formula & symmetry & system & theory & volume per atom [Å³/atom] & observed \\
\hline
TiSiO$_4$ & #26 & - & DFT (PBEsol) & 18.7 & - \\
NiCuSnBi & Pmm2 & - & DFT (PBE) & 19.7 & - \\
ordered Sn$_{0.5}$Si$_{0.125}$Ge$_{0.375}$ & #156 & +3% biaxial strain in the (0001) plane & DFT (PBEsol) & 29.4 & - \\
layered LCO & - & (11-20) biaxial strain, ε = -1.5% & DFT (PBEsol) & 7.7 & unstrained LiCoO2 (R-3m): volume = 8.06 Å³/atom (diffraction) \\
tetragonal BiOBr & #129 & - & MACE-MPA-0+D3(BJ) (machine-learned potential) & 20.6 & volume = 20.64 Å³/atom (diffraction) \\
WGeV & I4mm & - & SevenNet-l3i5 (machine-learned potential) & 14.6 & - \\
AlBN2 & Pmm2 & - & PET-OMat-S+D3(BJ) (machine-learned potential) & 11.8 & - \\
wurtzite BP & #186 & at 5 GPa & DFT (PBEsol) & 11.2 & BP (F-43m) at ambient pressure: volume = 11.77 Å³/atom (diffraction) \\
Te$_3$O$_4$ & #47 & - & MACE-MPA-0+D3(BJ) (machine-learned potential) & 21.9 & - \\
Co3O4 & Fd-3m & at 1.5 GPa & PET-OMat-S+D3(BJ) (machine-learned potential) & 9.4 & Co3O4 (Fd-3m) at ambient pressure: volume = 9.37 Å³/atom (diffraction) \\
Ti$_3$Nb$_3$Al$_2$C$_4$ & #156 & - & r2SCAN meta-GGA & 13.1 & - \\
CsCl-type NbRu & - & - & DFT (PBEsol) & 15.4 & volume = 16.14 Å³/atom (diffraction) \\
WSeTe & P-6m2 & - & PBE+D3(BJ) & 22.0 & - \\
AgBiSbI & #160 & - & PBE+D3(BJ) & 30.2 & - \\
WMo$_2$Si$_6$ & #21 & -3% biaxial strain in the (001) plane & DFT (PBE) & 13.0 & - \\
ordered MnTe$_{0.75}$Se$_{0.25}$ & #166 & - & DFT (PBEsol) & 21.7 & - \\
B2 LiAu & - & - & DFT (PBEsol) & 14.5 & - \\
ordered In$_{0.25}$Ga$_{0.5}$Al$_{0.25}$P & #6 & -1% uniaxial strain along [001] & DFT (PBE) & 22.0 & - \\
ordered Sn$_{0.75}$Si$_{1.25}$GeC & #156 & at 7.5 GPa & PET-OMAD-S (machine-learned potential) & 16.3 & - \\
CaSc$_2$Ge$_2$ & #99 & - & DFT (PBE) & 30.5 & - \\
Al$_2$W$_3$ & #12 & - & DFT (PBEsol) & 15.3 & - \\
Al$_3$Ni$_2$ & #166 & +3% biaxial strain in the (11-20) plane & EAM (force field) & 14.9 & - \\
rhombohedral AgBiSe2 & R-3m & -1.2% biaxial strain in the (11-20) plane & DFT (PBEsol) & 24.2 & unstrained AgBiSe2 (R-3m): volume = 24.77 Å³/atom (diffraction) \\
SrHfTa$_2$O$_8$ & #8 & - & DFT (PBEsol) & 13.5 & - \\
CdSnGe$_2$O$_7$ & #5 & -1.6% biaxial strain in the (001) plane & r²SCAN+rVV10 & 12.6 & - \\
Zr2PbSi & Pmn21 & - & PET-OMat-S (machine-learned potential) & 21.6 & - \\
MoNbCrN$_3$ & #44 & - & SevenNet-0 (machine-learned potential) & 10.3 & - \\
α-Sn & - & - & r2SCAN meta-GGA & 35.3 & volume = 34.19 Å³/atom (diffraction) \\
δ-AuSn & - & - & MACE-MPA-0 (machine-learned potential) & 23.8 & volume = 22.35 Å³/atom (diffraction) \\
SeS & #3 & - & PET-OMat-S+D3(BJ) (machine-learned potential) & 24.4 & - \\
rutile HfO$_2$ & - & - & DFT (PBE) & 12.8 & HfO2 (P21/c): volume = 11.53 Å³/atom (diffraction) \\
ZnTe & F-43m & +1% biaxial strain in the (001) plane & DFT (PBEsol) & 28.0 & unstrained ZnTe (F-43m): volume = 28.22 Å³/atom (diffraction) \\